Computed values

Measurements on GaP0.5As0.5 (alloy, F-43m) find a band gap of 2.0 eV (300 K). At the DFT-LDA level, ordered GaP₀.₅As₀.₅ (P3m1, trigonal) shows a calculated Eg of 0.80 eV.
According to DFT-LDA, HfZrTiSiO₈ (I4̄m2, tetragonal) has a calculated Eg of 3.60 eV.
Experiment gives bulk CuCl (F-43m) a band gap of 3.4 eV (0 K). At the r2SCAN meta-GGA level, the (110) surface of zinc-blende CuCl (F-43m) (5.6 Å film) shows a calculated Eg of 1.78 eV.
As measured, SnSSe (alloy, P-3m1) has a band gap of 1.59 eV (nanostructure, diffuse reflectance). At the HSE06@PBE level, a 2D slab of SnSSe (P3m1, trigonal) (3L) shows a calculated Eg of 1.34 eV.
When As (Cmce) is measured, the band gap is 0.29 eV (quoted from a scanning tunnelling study). At the r2SCAN meta-GGA level, orthorhombic As shows a calculated Eg of 0.00 eV.
According to r2SCAN+SOC, the (0 0 1) surface of PaC₂ (I4/mmm, tetragonal) (t_film = 12.2 Å) has a calculated Eg of 0.00 eV.
At the DFT (PBEsol) level, the (0 0 1) surface of NiSn (Pnma, orthorhombic) (t_film = 8.7 Å) shows a calculated Eg of 0.00 eV.
Experiment gives bulk AlN (2H, P63mc) a band gap of 6.2 eV (direct). At the rSCAN level, the (101̄0) surface of wurtzite AlN (t_film = 16.2 Å) shows a calculated Eg of 3.21 eV.
According to DFT-LDA, ordered Mg₀.₂₅Zn₀.₇₅S₀.₅Se₀.₅ (P3m1, trigonal) has a calculated Eg of 1.37 eV.
According to RPBE, KH₂OBrCl₂ (Pc, monoclinic) has a calculated Eg of 2.57 eV.
According to HSE06@PBE, Ca₂SbCl (P3m1, trigonal) has a calculated Eg of 1.89 eV.
At the DFT (PBEsol) level, the (112̄0) surface of VCoNiSi₃ (R3m, rhombohedral) (t_film = 7.6 Å) shows a calculated Eg of 0.00 eV.
At the DFT (PBEsol) level, the (0 1 0) surface of ordered Cd₀.₆Zn₀.₄S (Cm, monoclinic) (t_film = 8.1 Å) shows a calculated Eg of 1.84 eV.
According to HSE06@PBE, a 2D slab of ordered SnS₀.₂₅Se₀.₅Te₀.₂₅ (Pm, monoclinic) (1 ML) has a calculated Eg of 1.17 eV.
According to RPBE+D3, the (112̄0) surface of InGaNAs (P3m1, trigonal) (t_film = 3.7 Å) has a calculated Eg of 1.50 eV.
As measured, bulk Sc2Se3 (Fddd) has a band gap of 2.13 eV. At the HSE06 hybrid DFT level, the (0 1 0) surface of Sc₂Se₃ (Pnma, orthorhombic) (t_film = 7.6 Å) shows a calculated Eg of 2.50 eV.